DFT results

We ran GGA-PBE on FeCoB (Ima2) and found that its volume is 9 Å³ per atom. We ran r²SCAN on beta-GaS and found that its density is 3.75 g/cm³, its energy above competing phases is -94 meV/atom and its cohesive energy is 3.67 eV/atom. Measurements on GaS (P63/mmc) find a density of 3.86 g/cm³ (hexagonal (lamellar)). We ran r²SCAN on Li₈SrGa (Fm-3m) and found that its volume is 26 Å³ per atom. We ran r²SCAN on GdCr₂GeAs (I4mm) and found that its density is 7.50 g/cm³, its energy above competing phases is 113 meV/atom, its cohesive energy is 4.13 eV/atom and its states at Fermi level is 0.42 per eV per atom. When La₄NiMn₃O₁₂ (C2/m) is calculated with r²SCAN+rVV10, the density is 6.93 g/cm³, the energy above competing phases is 2 meV/atom and the cohesive energy is 6.31 eV/atom. When LaSeS (P2₁/c) is calculated with r²SCAN, the volume is 25 Å³ per atom. We ran r²SCAN on Cs₂MgPb (P4/nmm) and found that its density is 3.83 g/cm³, its energy above competing phases is 26 meV/atom, its cohesive energy is 1.65 eV/atom and its states at Fermi level is 0.77 per eV per atom. When CsTlAg2Te2 (P-3m1) is calculated with r²SCAN+rVV10, the net moment is 0.0 μB per atom. We ran r²SCAN on Ba2CoO4 (C2/m) and found that its largest atomic moment is 2.92 μB, its magnetisation is 0.00 T and its lead of parallel spins over the best other order is -23 meV per magnetic atom. Experimentally, Ba2CoO4 (monoclinic, P21/c) has an ordered moment of 2.69 μB (single crystal, for Co, 5 K, single-crystal neutron diffraction). When Li₄SiO₄ (P-43m) is calculated with HSE06, the computed least direct gap is 7.97 eV. We ran HSE06 on hexagonal diamond Si and found that its computed least direct gap is 1.69 eV. In experiments on Si (diamond, Fd-3m), the smallest direct gap is 3.4 eV (approximate). When chalcopyrite-type CuPN₂ is calculated with r²SCAN, the electronic permittivity by r2SCAN is 6.07. We ran r²SCAN+rVV10 on PbHgTe₂ (Pnma) and found that its net moment is 0.0 μB per atom. When Cu₂HfZrSe₄ (P3m1) is calculated with r²SCAN, the bulk modulus is 87 GPa. We ran r²SCAN on ZrPd₂Cd (Fm-3m) and found that its bulk modulus is 147 GPa. We ran GGA-PBE on A15 Nb₃Ir and found that its shear modulus is 103 GPa and its Young's modulus is 268 GPa.